We ran GLLB-SC on monoclinic GeN<sub>4</sub>Si<sub>2</sub> (space group P2<sub>1</sub>/m, monoclinic) and found that its calculated band gap is 5.46 eV. When trigonal MoSeTe (space group P3m1, trigonal) is calculated with HSE06@PBE, the calculated band gap is 0.62 eV. We ran DFT (PBEsol) on a (1 1 0)-oriented cubic AlCuGa surface (space group F-43m, cubic) (slab thickness = 6.1 Å) and found that its calculated band gap is 0.00 eV. When a (0 1 0)-oriented marcasite FeS<sub>2</sub> surface (space group Pnnm, orthorhombic) (slab thickness = 8.1 Å) is calculated with hybrid DFT (HSE06) (remark: doubtful), the calculated band gap is 1.35 eV. When a freestanding sheet of hexagonal SSeSn (space group P6<sub>3</sub>mc, hexagonal) (4-layer-thick film) is calculated with HSEsol, the calculated band gap is 1.08 eV. Measurements on SSeSn (alloy, P-3m1) find a band gap of 1.59 eV (nanostructure, diffuse reflectance). When trigonal Cd<sub>2</sub>IP (space group P3m1, trigonal) is calculated with DFT (r2SCAN), the calculated band gap is 0.45 eV. When a (0 0 1)-oriented orthorhombic BaH<sub>2</sub> surface (slab thickness = 11.6 Å) is calculated with PBEsol+D3(BJ), the calculated band gap is 2.48 eV. When trigonal AlCu<sub>6</sub>Ga<sub>2</sub>In<sub>3</sub>O<sub>12</sub> (space group P-31m, trigonal) is calculated with r2SCAN+D4, the calculated band gap is 0.74 eV.